Q: What does r²SCAN give for monoclinic nickel monoaluminide in C2/m, monoclinic?
A: The volume is 12 Å³/atom.
In experiments on NiAl (Pm-3m), the volume is 11.96 Å³/atom (diffraction).

Q: What does r²SCAN give for tetragonal CsBa2Cr2H11 in I4/mmm, tetragonal?
A: The volume is 16 Å³/atom.

Task: estimate the r²SCAN+rVV10 result for triclinic Cs6Pb2O5 in P-1, triclinic.
Answer: volume 28 Å³/atom

Task: estimate the r²SCAN+rVV10 result for tetragonal K5LiO2S in P4/mmm, tetragonal.
Answer: volume 26 Å³/atom

Task: estimate the r²SCAN result for triclinic La3SnC in P-1, triclinic.
Answer: volume 29 Å³/atom

Task: estimate the r²SCAN result for MnAgAu6 in Amm2.
Answer: volume 17 Å³/atom

Q: What does r²SCAN+U give for rhombohedral Li2MnSn3O8 in R-3m, rhombohedral?
A: The volume is 12 Å³/atom.

Task: estimate the r²SCAN result for monoclinic NaMnTiS4 in P2/m, monoclinic.
Answer: volume 21 Å³/atom

Q: What does r²SCAN give for tetragonal Rh4PdPt5 in P4/mmm, tetragonal?
A: The volume is 15 Å³/atom.

Task: estimate the r²SCAN+rVV10 result for hexagonal CsNdS2 in P6_3/mmc, hexagonal.
Answer: volume 31 Å³/atom

Task: estimate the r²SCAN+rVV10 result for trigonal Pt2IrTe6 in P-31m, trigonal.
Answer: volume 25 Å³/atom

Task: estimate the r²SCAN result for monoclinic ordered Sr1.5Ca3.5Pd2 in C2/m, monoclinic.
Answer: volume 31 Å³/atom

Q: What does r²SCAN+rVV10 give for rhombohedral Cs4SrGe3Se9 in R3, rhombohedral?
A: The volume is 33 Å³/atom.

Task: estimate the r²SCAN+rVV10 result for triclinic C12OBr10 in P-1, triclinic.
Answer: volume 20 Å³/atom
In the lab, C12OBr10 (P-1) shows a volume of 20.41 Å³/atom (100 K, diffraction).

Q: What does r²SCAN give for tetragonal TaRh9Sn2 in P4/mmm, tetragonal?
A: The volume is 15 Å³/atom.

Task: estimate the r²SCAN+rVV10 result for double perovskite Cs2NaTbCl6.
Answer: volume 30 Å³/atom